First-principles data

MACE-MPA-0 (machine-learned potential) predicts that Y2TaNbO8 in C2 (-0.75% uniaxial strain along [001]) (remark: without LO-TO splitting) has a highest zone-center phonon of 777 cm-1. PBE+D4 predicts that rock-salt CdSe (orthorhombic Pmmn starting cell) has a bulk modulus of 67 GPa. Measurements on it find a bulk modulus of 74 GPa (6-coordinate, high-pressure phase). optB88-vdW predicts that CNNbZr in #123 (P4/mmm-ordered, unlike-pair fraction 67%) (remark: doubtful: it includes the strain energy of another functional's geometry) has an energy relative to the P4mm order with 17% unlike pairs of 29.16 meV/atom. HSE06@PBE gives a nanosheet of SSeSn2 (uniaxially strained in-plane by +3.2%, normal to a shortest lattice vector) a calculated smallest direct gap of 1.674 eV. PET-MAD-S 1.6 (machine-learned potential) predicts that ZrPtGe in P-43m has a volume of 21 Å³/atom. As measured, ZrPtGe (Pnma) has a volume of 16.91 Å³/atom (295 K, diffraction). PBE predicts that Ge2In2O5 in #164 has a hole mass (harmonic mean over directions) of 1.195 m_e. PBEsol predicts that HgSe2Zn in #160 (biaxially strained by +2% in the (0001) plane) has a volume of 26 Å³/atom. SCAN predicts that GaN3Y2 in #156 (remark: doubtful: it includes the strain energy of another functional's geometry) has a formation energy of -1.2 eV/atom. r2SCAN predicts that phenacite-type Ge3N4 (biaxially strained by +2.4% in the (0001) plane) (remark: doubtful) has a hole mass (harmonic mean over directions) of 2.619 m_e. PBEsol predicts that Cl6TaZr in #225 has a formation energy of -1.3 eV/atom. optB86b-vdW gives AgCuInPd in #156 a volume of 17 Å³/atom. PBE+D4 gives CaO6Zn5 in #157 a calculated smallest direct gap of 1.174 eV.